First-principles data

We ran r²SCAN on Al2Pd9Y (space group P4/mmm) and found that its calculated electronic band gap is 0.0 eV.
When Sc6P3SeS2 (space group C2/m) is calculated with r²SCAN, the optical dielectric constant (real part, 633 nm) is 4.9 and the dielectric loss factor ε″ at 633 nm wavelength is 4.2.
When AgBa2Bi3 (space group Pmm2) is calculated with r2SCAN+rVV10 (remark: metallic, and in good metals electrons carry most of the heat), the B/G ratio is 4.91, the speed of sound (longitudinal) is 2.43 km/s, the transverse speed of sound is 0.97 km/s, the average sound speed v_avg is 1.10 km/s, the Θ_D is 99 K and the minimum lattice thermal conductivity κ_min is 0.22 W/(m·K).
We ran r2SCAN+rVV10 on C30H28O4S4 (space group P-1) and found that its conduction-band effective mass is 4.80 m_0.
When AlO7P2Tl (space group P21/c) is calculated with r²SCAN, the 3p-projected electron count per P site in the occupied bands is 1.1, the DOS-weighted average of E − E_VBM over occupied P 3p states is -5.55 eV, the 2p-projected electron count per O site in the occupied bands is 5.0 and the DOS-weighted average of E − E_VBM over occupied O 2p states is -3.05 eV.
We ran r²SCAN on AgAsPtS2 (space group Cmc21) and found that its 4d-projected electron count per Ag site in the occupied bands is 9.8, its DOS-weighted average of E − E_VBM over occupied Ag 4d states is -3.77 eV, its 5d-projected electron count per Pt site in the occupied bands is 8.6, its DOS-weighted average of E − E_VBM over occupied Pt 5d states is -4.63 eV, its 4s-projected electron count per As site in the occupied bands is 1.7 and its DOS-weighted average of E − E_VBM over occupied As 4s states is -12.00 eV.
We ran r2SCAN+U on Cl6I2Rb3U (space group C2/m) and found that its mean Bader atomic volume of rubidium is 31.2 Å³, its mean Bader atomic volume of uranium is 17.5 Å³, its mean Bader atomic volume of iodine is 63.8 Å³ and its mean Bader atomic volume of chlorine is 34.5 Å³.
We ran r²SCAN on Ni2Y3 (space group R-3) and found that its V/N is 23 Å^3/atom. As measured, Ni2Y3 (P41212) has a volume of 23.09 Å³/atom (diffraction).
We ran r2SCAN+rVV10 on C17H16AgClN2 (space group P-1) and found that its VB1–VB2 splitting is 0.18 eV.
When ClEuO3Se (space group Pnma) is calculated with r²SCAN, the elastic stiffness constant C11 is 34.6 GPa, the elastic stiffness constant C12 is 11.5 GPa, the elastic stiffness constant C13 is 34.6 GPa, the elastic stiffness constant C22 is 142 GPa, the elastic stiffness constant C23 is 23.2 GPa and the elastic stiffness constant C33 is 99.5 GPa.
When AlMoO4 (space group Cmmm) is calculated with r2SCAN+U, the shear modulus μ is 130 GPa, the Young's modulus is 331 GPa, the Poisson ratio (ν) is 0.28, the ρ is 5.17 g cm⁻³, the hydrostatic bulk modulus is 245 GPa and the universal anisotropy factor A_U is 1.2.
When Br4RbSTa (space group C2) is calculated with r2SCAN+rVV10, the m_h* along b is 1.2 m_0, the m_h at 6° to [100] is 4.4 m_0 and the effective mass of holes at 6° to the ab-plane normal is 13 m_0.
We ran r²SCAN on Ru3Rh (space group P-6m2) and found that its shear modulus μ is 178 GPa, its Young's modulus is 451 GPa, its Poisson ratio (ν) is 0.27, its ρ is 12.4 g cm⁻³, its hydrostatic bulk modulus is 323 GPa and its universal anisotropy factor A_U is 0.14.
We ran r2SCAN+rVV10 on AgBaCrTe3 (space group P21/m) and found that its electron density-of-states effective mass is 1.1 m_0, its 300 K effective density of conduction-band states N_C is 3e+19 cm⁻³, its splitting between the lowest CB and the next like-spin CB is 0.26 eV, its hole mass is 0.45 m_0, its density of states effective mass of holes is 0.61 m_0 and its effective valence band density of states (300 K) is 1.2e+19 cm⁻³.
We ran r²SCAN on Ba2N4SrW (space group Pmn21) and found that its nearest-neighbour bond length d(W–N) is 1.86 Å, its nearest-neighbour bond length d(Sr–N) is 2.41 Å and its nearest-neighbour bond length d(Ba–N) is 2.52 Å.
When SnV5 (space group Cmmm) is calculated with r²SCAN, the shortest V–V distance is 2.53 Å and the nearest-neighbour bond length d(V–Sn) is 2.70 Å.